Calculated properties

DFT-PBE gives CoSc2SnO6 (space group P-6m2) a net magnetic moment of 0.33 μB/atom.
MACE-MPA-0 (machine-learned potential) predicts that MnNi3 (space group Pmmm) has a formation energy of -0.05 eV/atom.
DFT-PBEsol predicts that Pt5PdGe2Si (space group Amm2) (+1.6% biaxial strain in the (001) plane) has a density of states within about 0.2 eV of the Fermi level of 0.214 states/eV per atom, an energy relative to the unstrained cell of 4.015 meV/atom and a mean in-plane stress, positive in tension of 2.611 GPa.
DFT (LDA) gives IrCo2Al (space group P4/mmm) (remark: doubtful: it includes the strain energy of another functional's geometry) a formation energy of -0.26 eV/atom.
DFT-r2SCAN predicts that a nanosheet of TiSnSe4 has a work function of 6.05 eV.
PBE+D3(BJ) predicts that PVSe2Te2 (space group P2/m) has a volume of 22.4 Å³/atom.
DFT-PBEsol predicts that Na2HfMoO6 (space group R3) (under uniaxial strain of +1.5% in the [1-100] direction) (remark: doubtful) has a hole mass (harmonic mean over directions) of 1.969 m_e.
PBE+D3 gives RbC8 (space group P6/mmm) (+2% biaxial strain in the (0001) plane) a density of states within about 0.2 eV of the Fermi level of 0.240 states/eV per atom and a mean in-plane stress, positive in tension of 11.78 GPa.
DFT (LDA) predicts that HfMoN2 (space group P-6m2) has a density of states within about 0.2 eV of the Fermi level of 0.605 states/eV per atom.
DFT-PBEsol predicts that NbSi7C8 (space group P3m1) (-1.5% biaxial strain parallel to (0001)) has a volume of 10.5 Å³/atom.
HSE06+D3(BJ)-ATM predicts that In3Na5O4 (space group Cm) has a calculated band gap of 0.00 eV.
DFT-PBE gives Hg6TeS2Se3 (space group Cm) a density of states within about 0.4 eV of the Fermi level of 0.072 states/eV per atom.
DFT-PBEsol predicts that RuIrCo (space group P3m1) (-2.25% biaxial strain parallel to (0001)) has a density of states within about 0.4 eV of the Fermi level of 1.162 states/eV per atom, a largest spin moment on one atom of 1.224 μB, an energy relative to the unstrained cell of 33.27 meV/atom and a mean in-plane stress, positive in tension of -19.46 GPa.
DFT-r2SCAN predicts that YSc3InN5 (space group Cm) (+3.6% [010] uniaxial strain, lateral dimensions fixed) has a calculated band gap of 1.05 eV.
PBEsol+D3 gives K2SrH2Br2 (space group P4/mmm) (under an applied pressure of 8 GPa) a calculated band gap of 2.34 eV.
PW91 gives HfNbN2 (space group P-6m2) a density of states within about 0.4 eV of the Fermi level of 0.368 states/eV per atom.
HSE06@PBE predicts that CdZnW2O8 (space group P2) (under uniaxial strain of +2% in the [010] direction) has a calculated band gap of 4.66 eV.
DFT (LDA) gives TiSn2S3Se3 (space group P3m1) ((0001)-plane biaxial strain: +2.4%, cell clamped out of plane) a calculated band gap of 0.18 eV.
PW91 predicts that Ge3Sn (space group Fm-3m) has a volume of 21.3 Å³/atom.
DFT (LDA) predicts that a nanosheet of SnSeTe (remark: doubtful) has a work function of 5.38 eV.
WC gives AsCuS2 (space group P3m1) an elastic Debye temperature of 339.2 K.
WC gives IrNi3Si2 (space group P-3m1) a density of states within about 0.2 eV of the Fermi level of 0.405 states/eV per atom.
DFT-PBE gives FeYAsS (space group P4/nmm) ((100)-layered antiferromagnetic order) a volume of 19.3 Å³/atom.
DFT-r2SCAN predicts that LiZn (space group Fd-3m) has an elastic constant C44 of 50.83 GPa, a Poisson's ratio (Hill average) of 0.231, a longitudinal speed of sound in a polycrystal of 4.517 km/s, a transverse speed of sound in a polycrystal of 2.670 km/s and an elastic Debye temperature of 363.7 K.
DFT-r2SCAN gives open-framework Si (Si24) (space group Cmcm) (remark: without LO-TO splitting) a highest zone-center phonon frequency of 535 cm-1. Measurements on Si (diamond cubic, Fd-3m) find a highest zone-centre phonon of 520 cm⁻¹ (single crystal, micro-Raman).
DFT-PBEsol predicts that Mg4Zr2SiGeN8 (space group P1) has a volume of 12.7 Å³/atom.
DFT-PBE predicts that cubic perovskite BaRuO3 (space group Pm-3m) has a spin polarisation near the Fermi level of 0.81 %.
rev-vdW-DF2 predicts that W3TiS5Se3 (space group P3m1) has a formation energy of -0.89 eV/atom.
DFT-r2SCAN predicts that PbSi3 (space group P-3m1) has a density of states within about 0.2 eV of the Fermi level of 0.129 states/eV per atom.
DFT-r2SCAN gives K3TaO8 (space group I-42m) (-0.75% biaxial strain parallel to (001)) a lattice constant a of 6.754 Å, a lattice constant c of 7.810 Å, a density of 3.973 g/cm³, a mean distance to the nearest neighbour of 1.832 Å, a shortest distance from K to its first shell of neighbours of 2.649 Å and a longest distance from K to its first shell of neighbours of 2.772 Å. In experiments on unstrained K3TaO8 (I-42m), a = 6.8 Å (powder X-ray diffraction).
DFT-PBEsol gives Zr2HfO6 (space group I4/mmm) a volume of 10.8 Å³/atom.
rev-vdW-DF2 gives GeTaCSn (space group Pmm2) (under an applied pressure of 4.5 GPa) a density of states within about 0.2 eV of the Fermi level of 0.534 states/eV per atom and a mean Fermi velocity of 4.869 10⁵ m/s.